Formula & Symmetry & System & Theory & Remark & Result & expt. \\
\hline
(110) Pt3Ni5 surface & P4/mmm & 7.5 Å thick film & DFT (PBEsol) & - & surface energy γ 2.4 J/m2 & - \\
In5GaP4Sb2 & P3m1 & - & r2SCAN meta-GGA & - & unit cell dimension a 4.272 Å; length of lattice vector c 21.10 Å & - \\
Cd4HgS5 & Imm2 & - & DFT (PBEsol) & - & E_f -0.5 eV atom⁻¹ & - \\
Co3Si2Ge2 & Cm & - & SevenNet-0 (machine-learned potential) & - & K0 138 GPa & - \\
Mg2CrCo3S8 & R-3m & Zn_Co center, 1 out of 6 & DFT (PBEsol) & not the ground state; doubtful: the moment doesn't fit the electron count, so bands are partly filled on this k-mesh & total spin moment per cell 5.222 μ_B; max. atomic spin moment ms 2.510 μ_B & - \\
BaCu2O2 & I41/amd & Zn substituting for Cu, 1 in 12 & r2SCAN+D4 & doubtful: the moment doesn't fit the electron count, so bands are partly filled on this k-mesh & calculated max. energy gap near EF 1.481 eV; calculated energy of the lowest unoccupied state relative to the highest occupied state 0.000 eV & - \\
V5Mo4Rh & P4/mmm & (110) surface, 6.4 Å film & MACE-MPA-0 (machine-learned potential) & - & surface energy γ 2.6 J/m2 & - \\
CsCu3S2 & P-3m1 & Se_S center, 1 out of 12 & r2SCAN0 & - & calculated max. energy gap near EF 3.560 eV; calculated energy of the lowest unoccupied state relative to the highest occupied state 3.560 eV & - \\
Hf5Ru4Zn & P4/mmm & - & MACE-MPA-0 (machine-learned potential) & - & volume per atom 17 Å3/atom & - \\
V3Cr5 & Cmmm & Mn_V center (site 1 of 2), 1 out of 12 & DFT (PBEsol) & - & DOS near EF (about ±0.4 eV) 0.679 states/eV per atom & - \\
WRhPt14 & P4/mmm & V_Pt⁰ center (site 4 of 5), 32-atom supercell, referenced to the pure elements & r2SCAN meta-GGA & - & ΔEf 0.9 eV & - \\
SrMgZn & - & (001) film, film thickness ~8 Å, plane indexed on the ordered lattice, Eu replacing the outermost Sr atoms & optPBE-vdW & - & DOS near EF (about ±0.2 eV) 1.280 states/eV per atom; spin polarisation of the electronic states near the Fermi level 39.83 %; max. atomic spin moment ms 6.660 μ_B & - \\
(11-20) BeZn3S2Se2 surface & R3m & 5.7 Å thick film & r2SCAN meta-GGA & - & electron affinity 3.5 eV & - \\
(101) MoRu3Al2 surface & P4/mmm & 8.5 Å thick film & DFT-LDA & - & vacuum work function 4.5 eV & - \\
chalcopyrite ZnGeAs2 & - & Sn_Ge center, 1 out of 8 & HISS & - & calculated max. energy gap near EF 1.430 eV; calculated energy of the lowest unoccupied state relative to the highest occupied state 1.430 eV & undoped ZnGeAs2 (I-42d): band gap 1.15 eV \\
ε-FeSi & P213 & (001) surface, 6.6 Å film & HSE06 hybrid DFT & - & max. atomic spin moment ms 2.728 μ_B & - \\